We ran rev-vdW-DF2 on hexagonal AlB5N6 in P-62m (under uniaxial strain of +3% in the [1-100] direction) and found that its atomic volume is 9.7 Å^3/atom.
We ran LDA on B4P2AsSb in Pmm2 (+1% uniaxial strain along [001]) and found that its atomic volume is 13.2 Å^3/atom.
We ran PBEsol on baddeleyite TiO2 and found that its atomic volume is 9.5 Å^3/atom. Measurements on it find a volume of 8.68 Å³/atom (diffraction).
We ran PBEsol on rhombohedral LuScO3 in R3m and found that its atomic volume is 12.8 Å^3/atom.
We ran SevenNet-0 (machine-learned potential) on LuYSn6 in P4/mmm and found that its atomic volume is 26.1 Å^3/atom.
We ran PBEsol on monoclinic Zr2TiPdSi4 in Pm ((010) in-plane biaxial strain of +2.4%) and found that its atomic volume is 16.5 Å^3/atom.
We ran PBEsol on InAlN2 in I-42d and found that its atomic volume is 12.7 Å^3/atom.
When Hf3PtS8 in R-3m is calculated with PBE, the atomic volume is 22.3 Å^3/atom.
When rhombohedral Al2CS in R3m is calculated with PET-OMAD-S (machine-learned potential), the atomic volume is 15.3 Å^3/atom.
When B2 MnNi in Pm-3m is calculated with LDA (remark: not the ground state), the atomic volume is 10.9 Å^3/atom. In the lab, it shows a volume of 13.23 Å³/atom (diffraction).
We ran PET-OMat-S (machine-learned potential) on rhombohedral In4AlN3P2 in R3m and found that its atomic volume is 18.6 Å^3/atom.
When orthorhombic CsPbBr3 is calculated with PBEsol, the atomic volume is 36.7 Å^3/atom. Measurements on it find a volume of 39.66 Å³/atom (293 K, diffraction).
We ran PET-MAD-S 1.6 (machine-learned potential) on orthorhombic ScTi3C4 in Cmmm ((010) in-plane biaxial strain of -3%) and found that its atomic volume is 10.3 Å^3/atom.
We ran MACE-MPA-0 (machine-learned potential) on tetragonal Bi2ScAlO6 in P4/mmm and found that its atomic volume is 12.3 Å^3/atom.
We ran PBE on CrWN2 in Pmm2 (-1% uniaxial strain along [010]) and found that its atomic volume is 9.3 Å^3/atom.
When Mn6RuPtN2 in P4/mmm is calculated with SevenNet-l3i5 (machine-learned potential), the atomic volume is 11.7 Å^3/atom.
We ran Stillinger-Weber (force field) on Cd2SSe in P-4m2 (+1.5% biaxial strain in the (110) plane) and found that its atomic volume is 26.7 Å^3/atom.
When monoclinic LuGa3O6 in Cm is calculated with SevenNet-0 (machine-learned potential), the atomic volume is 12.1 Å^3/atom.
When AlNi in R-3m (+4.5% biaxial strain in the (0001) plane) is calculated with r²SCAN, the atomic volume is 13.0 Å^3/atom. When unstrained AlNi (Pm-3m) is measured, the volume is 11.96 Å³/atom (diffraction).
When Y2CuO4 in I4/mmm is calculated with PET-OMat-S (machine-learned potential), the atomic volume is 12.6 Å^3/atom.
When GeSc2SeTe3 in Imm2 is calculated with PBE, the atomic volume is 28.2 Å^3/atom.
When hexagonal ReRu9 in P-6m2 is calculated with LDA, the atomic volume is 13.2 Å^3/atom.
We ran PET-OMat-S (machine-learned potential) on orthorhombic GeSi5 in Imm2 (at p = 6 GPa) and found that its atomic volume is 19.6 Å^3/atom.
We ran PET-OMAD-S (machine-learned potential) on AuCu3Sb4 in P2/m and found that its atomic volume is 19.9 Å^3/atom.
We ran PBEsol on cubic VZn3 in Pm-3m and found that its atomic volume is 13.3 Å^3/atom. When it is measured, the volume is 14.24 Å³/atom (diffraction).
We ran PET-OMAD-S (machine-learned potential) on HfTlAlP2 in P-4m2 and found that its atomic volume is 24.3 Å^3/atom.
We ran PBEsol on Na3YBr6 in Fm-3m and found that its atomic volume is 33.8 Å^3/atom.
When tetragonal VW4Si10 in I4/mmm is calculated with PBE, the atomic volume is 13.5 Å^3/atom.
We ran PBE on monoclinic VTiNbO6 in Cm and found that its atomic volume is 11.7 Å^3/atom.
When SnGeSi in Pmm2 (-0.75% uniaxial strain along [001]) is calculated with PET-OMAD-S (machine-learned potential), the atomic volume is 25.3 Å^3/atom.
We ran PBEsol on BaTeF6 in Fdd2 (-2% uniaxial strain along [010]) and found that its atomic volume is 15.7 Å^3/atom. As measured, unstrained BaTeF6 (Fdd2) has a volume of 16.11 Å³/atom (diffraction).
When BiVO4 in Cmmm is calculated with PBE, the atomic volume is 13.1 Å^3/atom. Experimentally, BiVO4 (Pbcn) has a volume of 13.46 Å³/atom (diffraction).